Calculated properties

Compound	Space group	Case	measured	Method	Remark	Result
KLaMgO6W	F-43m	-	-	PBE	-	volume 12.6 Å³/atom
GeMnRh	Ima2	-	a = 7.12, b = 11.34, c = 6.559 Å (diffraction, on the paper's own axes)	PBE	-	lattice constant a 7.134 Å; lattice constant b 11.29 Å; lattice constant c 6.602 Å
MoSSe	-	2D slab	-	PBEsol	-	lattice constant a 3.203 Å; lattice constant b 5.537 Å; mean distance to the nearest neighbour 2.430 Å; height between the outermost atoms 3.429 Å; shortest distance from Mo to its first shell of neighbours 2.385 Å; longest distance from Mo to its first shell of neighbours 2.520 Å
Zr2Si (dizirconium silicide)	R-3m	-	-	rev-vdW-DF2	-	lowest optical phonon at the zone centre (negative if imaginary) 177.0 cm⁻¹
BaNb2O6Sn	P4/mmm	-3% biaxial (001) strain at constant perpendicular cell length	-	PBE	-	density of states within about 0.2 eV of the Fermi level 0.288 states/eV per atom
zinc blende gallium arsenide	-	(001) biaxial strain, ε = -2%	unstrained GaAs (F-43m): volume 22.59 Å³/atom (diffraction)	PBEsol	-	volume 22.7 Å³/atom
BiO3Ti	R3m	-	-	SevenNet-0 (machine-learned potential)	-	volume 13.1 Å³/atom
Mn6AlGaC2	Fm-3m	spins ferromagnetic	-	r²SCAN	-	density of states within about 0.2 eV of the Fermi level 0.637 states/eV per atom; spin polarisation near the Fermi level -17.06 %; largest spin moment on one atom 2.916 μB
NiAg3	I4/mmm	-	-	r²SCAN	-	mean Fermi velocity 6.226 10⁵ m/s
AlGaN2	Pmc2_1	-	-	HSE06@PBE	-	calculated smallest direct gap 4.130 eV
AgBiCs2F6	Fm-3m	-	-	PBEsol	-	lowest optical phonon at the zone centre (negative if imaginary) -40.94 cm⁻¹
B1 zinc oxide	-	-	ZnO (P63mc): volume 11.90 Å³/atom (293 K, diffraction)	RPBE	-	volume 10.6 Å³/atom
Nb2ReS8Ta	P2/m	-	-	r2SCAN+D3(BJ)	-	density 5.866 g/cm³; mean distance to the nearest neighbour 2.439 Å; lattice constant a 5.729 Å; lattice constant b 3.311 Å; lattice constant c 12.23 Å; β of the conventional cell 98.82 °
rhombohedral neodymium oxyfluoride	-	-4.5% biaxial (0001) strain at constant perpendicular cell length	-	CHGNet 0.3.0 (machine-learned potential)	-	energy relative to the unstrained cell 58.52 meV/atom; mean in-plane stress, positive in tension -16.11 GPa
Ge2Sc2Te5	P-3m1	(0001) biaxial strain, ε = +1.2%	-	rVV10	-	energy relative to the unstrained cell 2.091 meV/atom; mean in-plane stress, positive in tension 0.923 GPa
calcite-type iron carbonate	-	(0001) biaxial strain, ε = +0.8%	-	PBEsol	-	strain normal to the (0001) plane -0.986 %
W2SSe2Te	P3m1	P3m1 order with 5% unlike pairs	-	HSE06	doubtful: it includes the strain energy of another functional's geometry	energy relative to the P3m1 order with 0% unlike pairs 1.121 meV/atom
purple plague (Al2Au)	Fm-3m	-	-	PBEsol	-	bulk modulus 115 GPa
Al2In3P5	I-4m2	+2% biaxial (001) strain at constant perpendicular cell length	-	GFN1-xTB (tight binding)	-	energy relative to the unstrained cell 8.909 meV/atom; mean in-plane stress, positive in tension 2.795 GPa
Cr2MoO9	P-3m1	-	-	MACE-MPA-0 (machine-learned potential)	-	volume 13.3 Å³/atom
PbSSe2Sn2	P-3m1	(11-20) biaxial strain, ε = -1.2%	-	PBEsol	-	lowest optical phonon at the zone centre (negative if imaginary) 37.14 cm⁻¹
Cu2Ga2HfSnO8	Imm2	on the lattice of Cu2In2HfSnO8	-	LDA	-	calculated band gap 0.00 eV
Ge3N4	P31c	-2.4% biaxial strain in the (0001) plane	-	PET-OMAD-S (machine-learned potential)	-	energy relative to the unstrained cell 15.51 meV/atom; mean in-plane stress, positive in tension -8.373 GPa
laffittite (AgAsHgS3)	-	(001) biaxial strain, ε = -4.5%	-	r²SCAN	-	electron effective mass 1.28 m_e
GeO8Si3	C2	-	-	PBEsol	-	electron effective mass 0.60 m_e
LaMnZn2	P4/mmm	-2.25% biaxial (001) strain at constant perpendicular cell length	-	PBEsol	-	mean distance to the nearest neighbour 2.719 Å; shortest distance from Zn to its first shell of neighbours 2.580 Å; longest distance from Zn to its first shell of neighbours 2.641 Å
Cl6LuY	-	2D slab	-	PBEsol	-	ionization potential 8.29 eV
BaMgS2	R-3m	-	-	MACE-MPA-0 (machine-learned potential)	-	bulk modulus 53 GPa
MnPS3 (manganese phosphorus trisulfide)	C2/m	+0.75% [010] uniaxial strain	unstrained MnPS3 (monoclinic, C2/m): band gap 3.0 eV	r2SCAN+rVV10	-	calculated smallest direct gap 1.985 eV
AlGa6InN8	Cm	under uniaxial strain of +3% in the [100] direction, other dimensions fixed	-	HSE06@PBE	-	calculated band gap 2.43 eV
Mn3PtZn4	Cmmm	-	-	PBEsol	-	volume 13.2 Å³/atom
GaInLa2O6	P4/mmm	-	-	PBE	doubtful	hole mass (harmonic mean over directions) 0.615 m_e